Simulation summary

1. CrFe2Ni9 [P4/mmm]: DFT (PBEsol) magnetic moment 0.97 μB per atom
2. Fe7SnAl4 [P-3m1]: r2SCAN meta-GGA (remark: doubtful) volume 13.1 Å³ per atom
3. monoclinic Ni4CuAgIn6 intermetallic [P2/m, No. 10]: PET-OMat-S (machine-learned potential) formation energy -0.10 eV per atom
4. cubic LaH2: MACE-MPA-0 (machine-learned potential) bulk modulus 74 GPa; vs experiment: bulk modulus 66.7 GPa (at room temperature, by high-pressure x-ray diffraction)
5. hexagonal Zr6GeSb2 [P-62m, No. 189], ordered P-62m structure with 50% unlike-atom pairs: r2SCAN meta-GGA lattice constant a 7.589 Å, lattice constant c 3.957 Å, density 7.265 g/cm³, mean distance to the nearest neighbour 2.865 Å
6. tetragonal CdPd5AlGa intermetallic [I4mm, No. 107]: PET-OMat-S (machine-learned potential) volume 15.5 Å³ per atom
7. tetragonal Ti2AuAl intermetallic [I4/mmm, No. 139]: LAK formation energy -0.39 eV per atom
8. monoclinic BaIn2O4 (barium indium oxide) [P21/m, No. 11], (100) biaxial strain, ε = -0.8%: SevenNet-0 (machine-learned potential) energy relative to the unstrained cell 1.173 meV/atom, mean in-plane stress, positive in tension -1.453 GPa
9. cubic RuNiCoGa intermetallic [F-43m, No. 216]: HISS volume 12.5 Å³ per atom
10. tetragonal TaNi2Al5 intermetallic [I4/mmm, No. 139], at 6 GPa: r2SCAN meta-GGA density of states within about 0.2 eV of the Fermi level 0.260 states/eV per atom, shear modulus (Hill average) 107.8 GPa, Young's modulus (Hill average) 269.2 GPa, elastic constant C11 315.8 GPa, elastic constant C12 89.71 GPa, elastic constant C13 129.5 GPa
11. CsRbCu2H4 [F-43m]: DFT (PBEsol) formation energy -0.11 eV per atom
12. rhombohedral NiAg6 intermetallic [R-3m, No. 166]: EAM (force field) volume 16.8 Å³ per atom
13. orthorhombic Mn2NiAl2B2 (manganese nickel aluminum boride) [Cmmm, No. 65]: DFT (PBEsol) magnetic moment 0.03 μB per atom
14. orthorhombic HgAlNO [Pmma, No. 51]: DFT-LDA calculated band gap 1.83 eV
15. cubic RhCu7 intermetallic [Fm-3m, No. 225], (001) biaxial strain, ε = -1%: GFN1-xTB (tight binding) energy relative to the unstrained cell 0.386 meV/atom, mean in-plane stress, positive in tension -0.769 GPa
16. rhombohedral ordered In0.75Al0.25Sb0.375As0.625 [R3m, No. 160]: DFT (PBEsol) formation energy -0.15 eV per atom